Simulation summary

crystal  symmetry  measured  method  remark  ΔE<sub>f</sub> [eV atom⁻¹]
SrCaO2  R-3m  -  r2SCAN  -  -3.10
tetragonal Mg<sub>2</sub>SiGeAs<sub>4</sub>  I-4, #82  -  MACE-MPA-0 (machine-learned potential)  -  -0.29
BeAg2SnTe4  I-42m, no. 121  -  PET-OMAD-S (machine-learned potential)  -  -0.11
HfTa3Si2  Fmm2  -  HSE06  -  -0.69
rhombohedral CsHF<sub>2</sub>  R-3m, #166  CsHF2 (I4/mcm): formation enthalpy -923.9 kJ/mol, or -2.394 eV/atom (298.15 K, evaluated thermochemical table)  r2SCAN+rVV10+SOC  -  -2.42
CdZn5SSe5  Pm  -  LDA  doubtful: it includes the strain energy of another functional's geometry  -0.65
monoclinic Cu<sub>2</sub>CdGeS<sub>3</sub>Se  Cm, #8  -  PBEsol  -  -0.41
WMoGeSi3  P4/mmm  -  PET-OMAD-S (machine-learned potential)  -  -0.42
monoclinic SnPbCd<sub>2</sub>SeTe<sub>3</sub>  Pm, #6  -  BEEF-vdW  -  -0.38
monoclinic AgZnInS<sub>3</sub>  Cm, #8  -  r2SCAN  -  -0.71
cubic Ru<sub>4</sub>Al<sub>3</sub>Sn  Im-3m, #229  -  rMS-RPBEl  doubtful: it includes the strain energy of another functional's geometry  -0.56
KAuI2  P63/mmc  -  PBEsol  -  -0.81
orthorhombic WNb<sub>2</sub>C<sub>3</sub>  Amm2, #38  -  r2SCAN  -  -0.23
tetragonal Au<sub>2</sub>InBS<sub>4</sub>  I-4, #82  -  rSCAN  doubtful: it includes the strain energy of another functional's geometry  -0.28
orthorhombic W<sub>2</sub>SiGe  Pmmm, #47  -  PET-OMAD-S (machine-learned potential)  -  0.29
tetragonal TaNb<sub>2</sub>W<sub>3</sub>  P4/mmm, #123  -  MACE-MPA-0 (machine-learned potential)  -  -0.06
monoclinic AgIn<sub>4</sub>Sb  C2/m, #12  -  PBEsol  -  0.07
tetragonal Ni<sub>2</sub>CuAl  P4/mmm, #123  Ni2CuAl (alloy, Pm-3m): formation enthalpy -155.6 kJ/mol, or -0.4032 eV/atom (high-temperature direct reaction calorimetry)  r2SCAN+rVV10  -  -0.39
hexagonal SrAl<sub>2</sub>P<sub>2</sub>  P6<sub>3</sub>/mmc, #194  -  MS2  doubtful: it includes the strain energy of another functional's geometry  -0.85
cubic Zr<sub>3</sub>Pt  Pm-3n, #223  -  HSE06  -  -0.62
tetragonal Ni<sub>2</sub>PdSn  P4/mmm, #123  -  PET-OMat-S (machine-learned potential)  -  -0.26
orthorhombic PbSeS  Ima2, #46  -  r2SCAN  -  -0.41
tetragonal V<sub>4</sub>TiC<sub>4</sub>  I4/m, #87  -  HSE06  -  -0.76
hexagonal BaAgSn  P6<sub>3</sub>/mmc, #194  -  SOGGA  -  -0.46
hexagonal AsTeF  P6<sub>3</sub>mc, #186  -  SOGGA  -  -0.80
monoclinic BiTeS<sub>2</sub>  C2, #5  -  optB86b-vdW  doubtful: it includes the strain energy of another functional's geometry  -0.23
WVTiC3  P-6  -  AM05  -  -0.11
tetragonal HfCuGa<sub>5</sub>  P4/mmm, #123  -  PET-OMat-S (machine-learned potential)  -  -0.19
tetragonal SrCuSn<sub>2</sub>Si  I4mm, #107  -  optB86b-vdW  -  -0.32
Ba2CaB2SeS5  Cm  -  PBEsol  -  -1.38
monoclinic GaB<sub>3</sub>PAs<sub>3</sub>  Cm, #8  -  RPA@r2SCAN  -  -0.15
monoclinic Ba<sub>4</sub>O<sub>3</sub>F<sub>2</sub>  C2/m, #12  -  PBEsol+D3  -  -3.25